DFT results

Calculations on Cs3K2Cl5 (P4/mmm) with PET-OMat-S (machine-learned potential) yield a V/N of 33.7 Å³/atom.
As measured, TaN (phase not stated) has a bulk modulus of 288 GPa. Calculations on tantalum mononitride (#109) with DFT-PBE yield a bulk elastic modulus of 336 GPa.
Calculations on SnPtS₄ (#12) with DFT-PBE yield a conduction-band effective mass of 0.40 m_0.
Calculations on Hf₂ZrSe₃Te₃ (#8) with PBE+D3(BJ) yield an average layer-to-layer distance of 6.429 angstrom.
Calculations on a (112̄0) slab of ScCu₂N₂Cl (#187) (6.3 Å thin film) with AM05 yield an electronic density of states near the Fermi level (within about 0.2 eV) of 0.740 states/eV per atom.
Calculations on a (101̄0) slab of WCu₅ (#182) (7.7 Å thin film) with DFT-PBEsol yield a work function of 4.25 eV.
With DFT-PBE, we obtain for V_H⁰ in tetragonal caesium bifluoride (32-atom simulation cell, with respect to the elemental phases) an E_f of 3.67 eV.
With DFT-PBE, we obtain for Ru₂Al₃ (#139) an electronic density of states near the Fermi level (within about 0.2 eV) of 0.262 states/eV per atom.
Calculations on a (112̄0) slab of TiTaSi₂ (#187) (8.7 Å thin film) with MS2 yield a work function of 3.56 eV.
With DFT (LDA), we obtain for a (010) slab of SnSiO₄ (#65) (9.7 Å thin film) an E_surf of 1.63 J m-2.
Calculations on a (001) slab of Ni₂Cu₃ (#12) (15.9 Å thin film) with MACE-MPA-0 (machine-learned potential) yield an E_surf of 2.30 J m-2.
Measurements on KCl (Fm-3m) find an electron affinity of 0.6 eV (published photoelectric threshold minus luminescence-excitation gap). Calculations on a (001) slab of B1 muriate of potash (15.6 Å thin film) with PBE0@PBE yield an electron affinity of 0.62 eV.